CoPdAg2In (P3m1) by PET-OMat-S (machine-learned potential) -> E_form 0.14 eV/atom
ZrRh2Cu (Fm-3m) by hybrid DFT (HSE06) -> calculated energy gap 0.00 eV
mohite (dicopper tin trisulfide), +0.5% axial strain in the [001] direction by DFT (r2SCAN) -> cell volume per atom 20.0 Å^3/atom [experimental value: unstrained Cu2SnS3 (Cc): volume = 20.11 Å³/atom (diffraction)]
hexagonal Zr5HfN6 (P-6m2) by DFT (PBEsol) -> electron-phonon resistivity at 300 K 15.1 μΩ·cm
In2Ga2P2SbAs (P2) by DFT (PBEsol) -> lowest Γ-point phonon frequency excluding acoustic modes (imaginary reported as negative) 51.60 cm⁻¹
tetragonal AGGS (I-4) by DFT-LDA -> calculated energy gap 1.81 eV [experimental value: AgGaGeS4 (Fdd2): band gap = 2.8 eV]
rhombohedral ordered AlP0.25As0.5Sb0.25 (R3m), under an applied pressure of 1.5 GPa by DFT (r2SCAN) -> calculated lowest direct band-gap energy E_dir 1.162 eV
trigonal Ag2SrSeTe (P3m1) by PET-OMAD-S (machine-learned potential) -> bulk modulus B 48 GPa
LaCoP (I41md) by hybrid DFT (HSE06) -> cell volume per atom 18.5 Å^3/atom
L12 TiPt3 (Pm-3m), +2% uniaxial strain along [111] by hybrid DFT (HSE06) -> calculated energy gap 0.00 eV
orthorhombic ordered Cs0.25Rb0.25Li0.5I (Imm2), +2% equibiaxial strain in (100) by DFT (PBEsol) -> cell volume per atom 40.7 Å^3/atom
Sn2PbGeSe8 (P2/m), +1.5% shear strain between [100] and [010] by HSE03 -> calculated energy gap 0.00 eV
L10 CuAu (P4/mmm), -2.4% axial strain in the [001] direction by hybrid DFT (HSE06) -> calculated energy gap 0.00 eV
orthorhombic ordered Mg0.75Hg0.25O (Pmmm) by SevenNet-0 (machine-learned potential) -> G_H 34.12 GPa, Hill Young's modulus E_H 94.91 GPa, ν_VRH 0.391, longitudinal wave velocity of the polycrystalline aggregate 5.523 km/s, speed of sound (shear waves, polycrystal) 2.339 km/s, θ_D^el 351.5 K
monoclinic Bi2S2Te (C2/m), +1.5% axial strain in the [100] direction by rVV10 (remark: doubtful: it relaxed to a cell whose proportions differ from the given one's by over 8%) -> cell volume per atom 29.8 Å^3/atom
tetragonal InNiAu2 (I4/mmm) by optB88-vdW -> E_form -0.04 eV/atom
Y3Au2Ga (P4/mmm) by DFT (r2SCAN) -> lattice parameter a 3.571 Å, c 10.81 Å, D_calc 8.798 g/cm^3, average nearest-neighbour interatomic distance 3.091 Å, minimum first-shell distance around Ga 3.097 Å, maximum first-shell bond length around gallium 3.097 Å
ilmenite-type magnesium metasilicate by hybrid DFT (HSE06) -> calculated energy gap 8.16 eV [experimental value: MgSiO3 (enstatite, Pbca): band gap = 8.8 eV (300 K, normal-incidence specular reflectance)]
Ni2GeSb (P-6m2) by TM -> E_form -0.32 eV/atom
tetragonal CdAu (P4/mmm) by AM05 -> ρ_0λ within the basal plane 9.160 10⁻¹⁶ Ω m², c-axis resistivity scaling figure of merit (ρ_0λ) 9.026 10⁻¹⁶ Ω m²
Cd2V2O7 (C2/m) by optB88-vdW (remark: doubtful: it includes the strain energy of another functional's geometry) -> E_form -2.25 eV/atom
rhombohedral Ga5N3As2 (R3m), under an applied pressure of 7.5 GPa by hybrid DFT (HSE06) -> cell volume per atom 14.6 Å^3/atom
SnGe3O8 (Immm) by DD-RSH-CAM+SOC -> calculated lowest direct band-gap energy E_dir 4.844 eV
rhombohedral YLa3Ba3O9 (R3) by DFT (r2SCAN) -> D_calc 5.747 g/cm^3, average nearest-neighbour interatomic distance 2.384 Å, lattice parameter a 6.287 Å, c 26.88 Å, average bond length from Y to its 6 closest atoms 2.324 Å, average bond length from La to its 6 closest atoms 2.445 Å
tetragonal ordered ZnGe0.5Si0.5N2 (I-42m) by optB88-vdW -> calculated energy gap 1.88 eV
tetragonal HfCo2Si2 (I4/mmm), under an applied pressure of 2 GPa by DFT (PBEsol) -> cell volume per atom 12.8 Å^3/atom
BaMgC2N4 (P2/m) by DFT (PBEsol) (remark: doubtful: the cell and its end members may not have kept one structure) -> E_mix (ref. MgCN2 and BaCN2, both R-3m) 93.11 meV/atom
La3LuAg4O4 (I4mm) by optPBE-vdW -> E_form -2.14 eV/atom
Pd3Ag (Cmmm) by PET-MAD-S 1.6 (machine-learned potential) -> cell volume per atom 15.5 Å^3/atom
trigonal Mo2WTaC4 (P3m1) by DFT (PBEsol) -> E_form -0.24 eV/atom
tetragonal Mg2Rb2H4ClF (I4/mmm) by DFT (r2SCAN) -> average electron effective mass 0.40 m₀
tetragonal ZnZr2Sc (I-4m2) by DFT (r2SCAN) -> lowest Γ-point phonon frequency excluding acoustic modes (imaginary reported as negative) -54.03 cm⁻¹